Computed values

intermetallic CaYZn₄ (space group Immm); LDA; DOS within ~0.2 eV of EF: 0.610 states/eV per atom
Cs₂H₂S (space group C2/c); r²SCAN; mean distance between the cesium site and the 18 closest atoms: 3.729 angstrom
intermetallic CoNiIr₄ (space group P4/mmm); r²SCAN+rVV10; cell volume per atom: 13.0 A^3/atom
intermetallic NiCu₂In (space group P4/mmm); TM; DOS within ~0.2 eV of EF: 0.478 states/eV per atom; avg. Fermi velocity vF: 5.980 10⁵ m/s
calcium rhodium gallium silicide CaRh₂GaSi (space group I4mm); HSE06; elastic stiffness c33: 158.0 GPa; elastic stiffness c44: 54.54 GPa; isotropic Poisson ratio (VRH): 0.274; longitudinal wave speed cL in a polycrystal: 5.413 km s⁻¹; transverse elastic wave velocity in the polycrystal: 3.018 km s⁻¹; Debye temperature derived from elastic moduli: 386.5 K
strontium calcium hafnium nitride SrCaHf₂N₄ (space group P4mm), (001) plane strained biaxially by +0.8%; r²SCAN; E(ε) − E(0): 1.395 meV per atom; mean in-plane stress (negative in compression): 1.714 GPa
gallium monophosphide; r²SCAN; arithmetic mean of the Voigt and Reuss shear moduli: 58.26 GPa; polycrystalline Young's modulus (Hill): 143.3 GPa; elastic stiffness c11: 141.9 GPa; elastic stiffness c12: 61.83 GPa; elastic stiffness c44: 74.88 GPa [observed: shear modulus = 56.5 GPa, Young's modulus = 142.9 GPa (zincblende, isotropic polycrystal average), C11 = 140.5 GPa (quoted from Yogurtcu et al. 1981), C12 = 62 GPa (cubic), C44 = 70.3 GPa (quoted from Yogurtcu et al. 1981)]
Hf3TiC2N2 (space group P-6m2); SevenNet-l3i5 (machine-learned potential); elastic stiffness c44: 89.43 GPa; isotropic Poisson ratio (VRH): 0.282; longitudinal wave speed cL in a polycrystal: 5.795 km s⁻¹; transverse elastic wave velocity in the polycrystal: 3.191 km s⁻¹; Debye temperature derived from elastic moduli: 465.7 K